Simulation summary

Calculations on Bi2Ge3O9 (P6_3/m) with r2SCAN+D3 yield an effective isotropic shear modulus μ of 36.3 GPa, an aggregate Young's modulus of 89.3 GPa, a Poisson coefficient ν in the isotropic approximation of 0.232, an elastic constant C11 of 117 GPa, an elastic constant C12 of 20.4 GPa and an elastic constant C13 of 35.4 GPa. With HSE06+D3, we obtain for Co3S4 (Fd-3m) a cell parameter a of 9.437 Å. In the lab, it shows a = 9.401 Å (linnaeite, spinel type, 298 K, X-ray diffraction). Calculations on Ce6Si4S17 (P-1) with PBE+D3 yield an average volume per atom of 22.8 Å^3/atom. In experiments on it, the volume is 23.41 Å³/atom (diffraction). Calculations on double perovskite Ca2InNbO6 with PBE+D3 yield an average volume per atom of 12.6 Å^3/atom. Experimentally, it has a volume of 12.52 Å³/atom (diffraction). Calculations on orthorhombic SrPbO3 (Pnma) (structure from r2SCAN relaxation) with G0W0@r2SCAN, plus r2SCAN's shift by spin-orbit coupling yield a calculated E_gap of 1.56 eV. In the lab, SrPbO3 (Pnma) shows a band gap of 1.76 eV (optical). Calculations on AgInTe2 (I-42d) with r2SCAN0 yield a calculated E_gap of 1.89 eV. Measurements on it find a band gap of 1.03 eV. Calculations on Sr2Co2O5 (Ima2) with AM05 yield a cell parameter a of 15.891 Å, a lattice constant b of 5.381 Å and a unit cell dimension c of 5.345 Å. Experiment gives Sr2Co2O5 (Ima2) a = 15.778, b = 5.574, c = 5.47 Å (diffraction, on the paper's own axes). With PBE+D3, we obtain for cubic perovskite TlMnCl3 (Pm-3m) (remark: D3 may have made this false) a formation energy per atom of -1.25 eV atom⁻¹. Calculations on InCl3 (C2/m) with rVV10 yield an average volume per atom of 26.8 Å^3/atom. With rVV10, we obtain for NaCl-type YbTe (remark: the same as without the splitting, since it is a metal in rVV10) a NAC-corrected ω_max at Γ of 113 1/cm. Measurements on it find a zone-centre LO phonon of 145 cm⁻¹ (IR). Calculations on NaBaP3O9 (P2_12_12_1) with vdW-DF2 yield a cell parameter a of 5.854 Å, a lattice constant b of 11.305 Å and a unit cell dimension c of 12.487 Å. When it is measured, a = 5.785, b = 11.055, c = 12.278 Å (diffraction, on the paper's own axes). With RPBE, we obtain for sylvite (KCl) an ε(0) of 6.6. Experimentally, KCl (Fm-3m) has a static permittivity of 4.84 (NaCl type). Calculations on CsCl-type CsBr (Pm-3m) with PET-OMAD, harmonic, on a structure that the potential relaxed and DFT didn't (remark: without LO-TO splitting) yield a maximum zone-center phonon frequency (no LO-TO splitting) of 67 1/cm. In the lab, it shows a highest zone-centre phonon of 76.39 cm⁻¹ (measured phonon dispersion). Calculations on Li4GeS4 (Pnma) with optB88-vdW yield a cell parameter a of 14.037 Å, a lattice constant b of 7.729 Å and a unit cell dimension c of 6.180 Å. In experiments on it, a = 14.034, b = 7.755, c = 6.15 Å (diffraction, on the paper's own axes). With revPBE, we obtain for MnP-type CoP a magnetic moment per atom of 0.00 μB per atom. With r2SCANh, we obtain for zinc-blende CuCl (F-43m) (remark: without LO-TO splitting) a maximum zone-center phonon frequency (no LO-TO splitting) of 158 1/cm. When CuCl (F-43m) is measured, the highest zone-centre phonon is 173 cm⁻¹ (single crystal, 80 K, Raman).